Crystal & Space group & Method & Remark & Formation energy from the elements [eV atom⁻¹] & observed \\
\hline
Hf4Bi5Sb3 & Fmm2 & OFR2 & - & -0.20 & - \\
SiSe$_2$ & P2$_1$/c, No. 14 & BEEF-vdW & - & -0.44 & SiSe2 (Ibam): formation enthalpy = -180 kJ/mol (298 K, thermochemical tables) \\
ordered Cd$_{0.2}$Hg$_{0.8}$Se$_{0.6}$Te$_{0.4}$ & Imm2, No. 44 & DFT-r2SCAN & - & -0.31 & - \\
Hf$_3$Ti$_2$NbCoSb$_2$ & Amm2, No. 38 & MACE-MPA-0 (machine-learned potential) & - & -0.39 & - \\
ordered CuAlS$_{0.5}$Te$_{1.5}$ & C2, No. 5 & rSCAN & doubtful: it includes the strain energy of another functional's geometry & -0.54 & - \\
ordered NbW$_{2.5}$Mo$_{2.5}$ & C2/m, No. 12 & SevenNet-0 (machine-learned potential) & - & -0.13 & - \\
Ti$_5$AlPb$_2$ & I4/mcm, No. 140 & WC & doubtful: it includes the strain energy of another functional's geometry & -0.18 & - \\
HfPd$_2$In & P4/mmm, No. 123 & DFT-PBEsol & - & -0.65 & - \\